First-principles data

Task: estimate the DFT (PBE) result for triclinic Ga4Al4As3Sb5 (P1, no. 1).
Answer: lattice constant a 4.261 Å, lattice constant b 7.392 Å and lattice constant c 14.66 Å

Q: What does MACE-MPA-0 (machine-learned potential) give for orthorhombic PdNiSi2 (Pmc21, no. 26)?
A: The volume is 13.4 Å³/atom.

Task: estimate the HSE06@PBE result for a sheet of InGaSeTe (P3m1) (1 layer).
Answer: calculated band gap 1.03 eV

Task: estimate the DFT (PBE) result for an orthorhombic TiSe(100) slab (Pnma, no. 62) (9.6 Å thick film).
Answer: calculated band gap 0.00 eV

Task: estimate the DFT (PBEsol) result for the (100) surface of Si3GeSn2 (Imm2) (4.1 Å film, hydrogen-capped).
Answer: distance between the film's outermost nuclei other than H 2.338 Å and shortest distance between two atoms other than H 2.332 Å

Q: What does DFT (PBE) give for rhombohedral Ge5Si2C3 (R3m, no. 160)?
A: The calculated band gap is 0.00 eV.

Task: estimate the hybrid DFT (HSE06) result for the (001) surface of LaYO3 (C2/m) (11.4 Å film).
Answer: electron affinity 1.13 eV

Task: estimate the SevenNet-0 (machine-learned potential) result for triclinic NaLi7HfO6 (P1, no. 1).
Answer: volume 9.8 Å³/atom

Q: What does DFT (r2SCAN) give for a cubic EuO(110) slab (Fm-3m, no. 225) (7.0 Å thick film)?
A: The work function is 2.47 eV.
As measured, EuO (Fm-3m) has a work function of 2 eV.

Task: estimate the r2SCAN+rVV10 result for a 2D sheet of rhombohedral Sb2Se3 (1L).
Answer: ionization energy 5.59 eV
Experiment gives Sb2Se3 (orthorhombic, Pbnm setting, Pnma) an ionisation energy of 5.13 eV ((100) face, XPS valence band edge and secondary electron cut-off).

Task: estimate the B3LYP result for InN.
Answer: calculated band gap 0.92 eV
Experimentally, it has a band gap of 0.7 eV (photoluminescence).

Task: estimate the DFT (r2SCAN) result for a Bi-on-Si substitution (Bi_Si) (site 1 of 3) in monoclinic Si4GeSn3 (P2, no. 3) (6.25% Bi doping) (remark: doubtful).
Answer: density of states within about 0.4 eV of the Fermi level 0.126 states/eV per atom

Q: What does DFT (PBEsol) give for a rhombohedral CoZnAsBr(11-20) slab (R3m, no. 160) (3.5 Å thick film)?
A: The work function is 4.62 eV.

Task: estimate the DFT (PBEsol) result for a hexagonal TiS(11-20) slab (P-6m2, no. 187) (8.1 Å thick film).
Answer: surface energy 1.99 J/m2

Q: What does WC give for CdZnSe2 (P-4m2) (under +3% of biaxial strain in the (001) plane)?
A: The calculated widest gap near the Fermi level is 0.872 eV and the calculated gap between filled and empty levels is 0.872 eV.
As measured, unstrained CdZnSe2 (alloy, F-43m) has a band gap of 2.1 eV (experimental value quoted from Adachi's 2009 compilation).

Task: estimate the DFT (r2SCAN) result for a Mn-on-Pb substitution (Mn_Pb) (6-fold site) in shandite-type Rh3Pb2Se2 (1 of 8 replaced).
Answer: density of states within about 0.4 eV of the Fermi level 0.381 states/eV per atom, spin polarisation near the Fermi level 2.27 %, net spin moment of the cell 5.087 μB and largest spin moment on one atom 4.487 μB

Task: estimate the r2SCAN+D3(BJ)-ATM result for V substituting for Mo in Sr2ZnMoO6 (I4/m) (1 in 4).
Answer: largest spin moment on one atom 0.093 μB

Q: What does DFT (r2SCAN) give for a P-on-S substitution (P_S) (site 3 of 3) in 6H-ZnS (P63mc, no. 186) (16.7% P doping)?
A: The lattice constant a is 3.780 Å, the lattice constant c is 18.98 Å, the mean distance from the doped site to its 4 nearest neighbours is 2.370 Å and the change in volume per atom is 0.106 %.

Q: What does DFT (PBE) give for a hexagonal ScAuGa(11-20) slab (P63mc, no. 186) (8.9 Å thick film)?
A: The density of states within about 0.2 eV of the Fermi level is 0.725 states/eV per atom.

Task: estimate the DFT (PBEsol) result for a Cu-on-Pt substitution (Cu_Pt) in trigonal Pt2Ga3 (P-3m1, no. 164) (1 of 12 replaced) (remark: doubtful).
Answer: density of states within about 0.4 eV of the Fermi level 0.230 states/eV per atom

Task: estimate the DFT (r2SCAN) result for cubic antiperovskite MgCNi3 (remark: doubtful).
Answer: density of states within about 0.4 eV of the Fermi level 0.639 states/eV per atom and spin polarisation near the Fermi level -14.94 %

Q: What does DFT (PBE) give for an InP(110) slab (10.5 Å thick film)?
A: The surface energy is 0.60 J/m2.
In the lab, it shows a surface energy of 0.86 J/m² ((110) face, fracture surface energy).

Q: What does DFT (LDA) give for In2GaP2Bi (P3m1) (under -1% of biaxial strain in the (0001) plane (on the ordered crystal's own axes))?
A: The density of states within about 0.4 eV of the Fermi level is 0.074 states/eV per atom.

Q: What does DFT (PBEsol) give for a neutral Pd vacancy (V_Pd) in monoclinic Pt3PdSi4 (Pm, no. 6) (32-atom cell, chemical potentials of the pure elements)?
A: The defect formation energy is 1.79 eV.

Task: estimate the rVV10 result for orthorhombic WCoIr (Imma, no. 74) (remark: doubtful: it includes the strain energy of another functional's geometry).
Answer: energy of mixing from WCo2 and WIr2 in the Fd-3m structure -95.80 meV/atom

Q: What does optB88-vdW give for a neutral H interstitial defect (H_i) in trigonal TaWMoP3 (P3m1, no. 156) (24-atom cell, chemical potentials of the pure elements) (remark: doubtful: it includes the strain energy of another functional's geometry)?
A: The defect formation energy is 0.28 eV.

Q: What does PET-OMat-S (machine-learned potential) give for the (010) surface of Ge2Sb2Te5 (Cm) (6.0 Å film)?
A: The surface energy is 0.06 J/m2.

Q: What does GFN1-xTB (tight binding) give for triclinic Ga5AlP5As (P1, no. 1)?
A: The volume is 23.6 Å³/atom.

Task: estimate the DFT (r2SCAN) result for a ferroelectric orthorhombic ZrO2(100) slab (13.1 Å thick film).
Answer: electron affinity 3.49 eV
As measured, ZrO2 (phase not stated) has an electron affinity of 2.5 eV.

Task: estimate the PBE+D3(BJ) result for a neutral W vacancy in WMoSe3Te (P3m1) (24-atom cell, from the pure elements).
Answer: defect formation energy 4.80 eV

Q: What does PW91 give for the (11-20) surface of Al2NP (R3m) (8.6 Å film)?
A: The ionization energy is 4.93 eV.

Task: estimate the DFT (PBE) result for a Mn-on-Zr substitution (Mn_Zr) in trigonal ZrWC (P3m1, no. 156) (1 of 9 replaced).
Answer: substitution energy 1.43 eV